{"compound": "parkerite-type Rh3Bi2S2", "method": "r2SCAN", "mean atomic volume [A^3/atom]": 20}
{"compound": "Y4GeSi3", "space_group": "Pmm2", "method": "r2SCAN", "mean atomic volume [A^3/atom]": 22}
{"compound": "Ag2BeSiTe4", "space_group": "I-4, No. 82", "method": "r2SCAN", "mean atomic volume [A^3/atom]": 28}
{"compound": "Bi4Te2Se", "space_group": "P-3m1, No. 164", "method": "r²SCAN+D4", "mean atomic volume [A^3/atom]": 39}
{"compound": "CrPTe3", "space_group": "C2/m, No. 12", "method": "r²SCAN+rVV10", "mean atomic volume [A^3/atom]": 27}
{"compound": "ordered InTe0.75S0.25", "space_group": "P63mc, No. 186", "method": "r²SCAN+rVV10", "mean atomic volume [A^3/atom]": 33}
{"compound": "BaSc2O2 (barium scandium oxide)", "space_group": "I4/mmm, No. 139", "method": "r²SCAN+rVV10", "mean atomic volume [A^3/atom]": 24}
{"compound": "1T-palladium ditelluride", "method": "vdW-DF3-opt2", "mean atomic volume [A^3/atom]": 25, "experimental value": "volume = 23.90 Å³/atom (113 K, diffraction)"}
{"compound": "(C2SF7)(AsF6)", "space_group": "P21/c", "method": "HSE06+D3", "mean atomic volume [A^3/atom]": 14}
{"compound": "intermetallic Cr8Rh", "space_group": "I4/mmm, No. 139", "method": "r2SCAN", "mean atomic volume [A^3/atom]": 13}
{"compound": "AgSn3Se4 (silver tin selenide)", "space_group": "Cmmm, No. 65", "method": "r²SCAN+rVV10", "mean atomic volume [A^3/atom]": 25}
{"compound": "CePt3Si (cerium platinum silicide)", "space_group": "P4mm, No. 99", "method": "r2SCAN", "mean atomic volume [A^3/atom]": 18}